Simulation summary

DFT (PBEsol) predicts that a rhombohedral ordered Ge0.75Si0.25(11-20) slab [R3m] (10.0 Å film, hydrogen-capped) has an electron affinity of 3.4 eV.

DFT (PBE) gives a monoclinic aluminum niobate(100) slab [C2/m] (5.8 Å film) an electron affinity of 3.8 eV.

r2SCAN meta-GGA gives a (110)-oriented film of ordered Sc0.5In0.5N (about 9 Å thick ({100} on the underlying cubic axes), with Y for the outermost Sc) an electron affinity of 3.1 eV.

HSE06@PBE predicts that a cubic strontium fluoride(111) slab (16.9 Å film) has an electron affinity of 1.1 eV.

DFT (PBE) gives a (010)-oriented film of cadmium stannate (about 10 Å thick, with Zn for the outermost Cd) an electron affinity of 5.9 eV.

rev-vdW-DF2 gives a sheet of PbPTe3 [R-3] (2 layers) an electron affinity of 4.4 eV.

HSE06 hybrid DFT gives a nanosheet of orthorhombic chromium sulfide bromide [Pmmn] (1 layer) an electron affinity of 5.1 eV.

r2SCAN meta-GGA predicts that a trigonal In2AlAs3(11-20) slab [P3m1] (8.5 Å film) has an electron affinity of 3.9 eV.

PBEsol+D3(BJ) predicts that a nanosheet of trigonal MgCd2Cl6 [P-31m] (2 layers) has an electron affinity of 4.0 eV.

r²SCAN+rVV10 predicts that a nanosheet of tungstenite (tungsten disulfide) [P63/mmc] (3 layers) has an electron affinity of 4.1 eV. Experimentally, WS2 (R3m) has an electron affinity of 3.62 eV (film, 1 layer, inverse photoemission with UPS).

DFT (PBE) gives the (110) surface of ZrSiO4 [I41/amd] (9.3 Å film) an electron affinity of 3.4 eV.

SCAN gives an orthorhombic ordered In0.5Ga0.5N(100) slab [Pmn21] (10.2 Å film) an electron affinity of 4.7 eV.

DFT-LDA predicts that a nanosheet of monoclinic W2MoS5Se [Cm] (2 layers) (remark: doubtful) has an electron affinity of 4.1 eV.

r2SCAN meta-GGA predicts that a rhombohedral Pb4SnTe5(11-20) slab [R-3m] (4.5 Å film) has an electron affinity of 3.6 eV.

r²SCAN+D3(BJ) predicts that a nanosheet of rhombohedral Sb2Se2Te [R-3m] (1 layer) has an electron affinity of 4.6 eV.

DFT (PBE) gives a tetragonal Na3AsSe4(100) slab [P-421c] (14.8 Å film) an electron affinity of 4.7 eV.

optB88-vdW gives the (100) surface of PbCd4Se5 [Imm2] (6.6 Å film) an electron affinity of 4.1 eV.

HSEsol predicts that a nanosheet of monoclinic ordered In0.75Ga0.25Se0.75S0.25 [Cm] (1 layer) (remark: doubtful) has an electron affinity of 4.0 eV.

PBE0@PBE predicts that an orthorhombic ordered Sn0.5Si0.5O2(010) slab [Cmmm] (6.5 Å film) has an electron affinity of 5.3 eV.

HSE06@PBE gives a rhombohedral PbSnSSe(11-20) slab [R3m] (10.7 Å film) an electron affinity of 3.8 eV.

PBEsol+D3(BJ) gives a nanosheet of hexagonal gallium telluride (4 layers) an electron affinity of 4.0 eV.

r2SCAN meta-GGA predicts that a corundum-type indium sulfide(0001) slab (11.9 Å film) has an electron affinity of 5.9 eV.

DFT (PBEsol) gives the (100) surface of HfZrO4 [Cmmm] (13.7 Å film) an electron affinity of 3.8 eV.

r²SCAN+D3(BJ)-ATM predicts that a neutral Te antisite on the Ti site in a sheet of TiSTe (under +3% of biaxial strain in its plane, 36-atom cell) (remark: doubtful) has an electron affinity of 4.9 eV.

DFT (PBE) gives an anatase-type zirconia(001) slab [I41/amd] (8.1 Å film) an electron affinity of 2.7 eV. When ZrO2 (phase not stated) is measured, the electron affinity is 2.5 eV.

HSE06@PBE gives a corundum-type indium oxide(0001) slab (7.4 Å film) an electron affinity of 4.7 eV. Experiment gives In2O3 (Ia-3) an electron affinity of 4.5 eV.

DFT-LDA predicts that a rhombohedral ordered In0.4Ga0.4Al0.2As(11-20) slab [R3m] (4.1 Å film) has an electron affinity of 3.8 eV.

r²SCAN+rVV10 predicts that a monoclinic Al2Ge2O7(001) slab [C2/c] (9.1 Å film) has an electron affinity of 4.3 eV.

PBE0@PBE predicts that a nanosheet of rhombohedral cadmium chloride [R-3m] (2 layers) has an electron affinity of 3.5 eV.

r2SCAN meta-GGA gives the (0001) surface of β-Sn3N4 [P63/m] (8.6 Å film) an electron affinity of 5.6 eV.

DFT (PBEsol) gives a sheet of LiCuHf2Se5 [Cmcm] (2 layers) an electron affinity of 4.4 eV.

DFT (PBE) predicts that an antifluorite sodium oxide(111) slab (19.2 Å film) has an electron affinity of 1.0 eV.